First-principles data

r²SCAN predicts that IrPd in P4/mmm, No. 123 has an electron-phonon resistivity at 300 K of 8.8 μΩ-cm.

DD-RSH-CAM predicts that BiMg2SbSr in P3m1, No. 156 has a calculated smallest valence-to-conduction band gap at the same k-point of 1.587 eV.

r²SCAN predicts that BiBr3Cl3Li2Rb in P1, No. 1 ((100) biaxial strain, ε = +1%) has a unit-cell edge length a of 6.792 Å, a b-axis lattice constant of 6.877 Å, a unit-cell parameter c of 9.022 Å, a density ρ of 3.319 g/cm3, a nearest-neighbor distance averaged over all atoms of 2.693 Å and a d_min(Rb–first shell) of 3.279 Å.

rSCAN gives Ba2RhVO6 in Fm-3m (on the lattice of Ba2RhNbO6) a calculated smallest valence-to-conduction band gap at the same k-point of 0.377 eV.

GGA-PBEsol gives Ga2LiNaS4 in I-4, No. 82 a formation energy from the elements of -0.99 eV per atom.

G0W0+BSE predicts that double perovskite GeLa2MgO6 (at 20 gigapascals) has a real part of the complex refractive index at 589 nm with excitonic effects of 2.088.

MS0 gives PtS3SeTi in P3m1, No. 156 (remark: doubtful: it includes the strain energy of another functional's geometry) a formation energy from the elements of -0.89 eV per atom.

GGA-PBEsol predicts that GdYIr3Ga in R3m (at 4 GPa) has a volume per atom of 17.2 Å^3/atom.

LAK predicts that Ba2CrVSO5 in I4mm (on the lattice of Ba2CrNbSO5) has a maximum site-projected spin moment of 2.871 μ_B.

Experiment gives NiS (R3m) a highest zone-centre phonon of 370 cm⁻¹ (Raman). GGA-PBEsol gives millerite (nickel monosulfide) in R3m, No. 160 (remark: without LO-TO splitting) a highest-frequency Γ mode without LO–TO splitting of 392 cm-1.

GGA-PBEsol gives CaIn6MgSc4 in C2/m, No. 12 an average DOS within approximately ±0.4 eV of the Fermi level of 0.703 states/eV per atom, a Hill-averaged shear modulus G_H of 31.12 GPa, a Hill Young's modulus E_H of 79.82 GPa, a Γ-point frequency of the computational cell's topmost phonon branch of 241.4 cm-1, a ΔE_mix vs. Cmmm MgSc2In3 and Cmmm CaSc2In3 of 14.13 meV atom⁻¹ and an isotropic Poisson ratio (VRH) of 0.282.

r²SCAN predicts that As2BIn4PSb2 in Cm, No. 8 ((001) biaxial strain, ε = -1.6%) has a lowest zone-centre optic mode frequency (negative when imaginary) of 34.67 cm-1.

PET-OMat-S (machine-learned potential) predicts that CrIr8Mo in P4/m, No. 83 has a formation energy from the elements of -0.16 eV per atom.

DFT-LDA gives BaIrRhO6 in P312 an average DOS within approximately ±0.2 eV of the Fermi level of 0.635 states/eV per atom.

GGA-PBEsol gives Zn2CuAl3 in P-3m1 a lowest zone-centre optic mode frequency (negative when imaginary) of 59.71 cm-1.

HSE gives Ni2Sc3Zn in P4/mmm, No. 123 (+2.4% (100) biaxial strain, out-of-plane dimension fixed) (remark: without LO-TO splitting) a highest-frequency Γ mode without LO–TO splitting of 253 cm-1.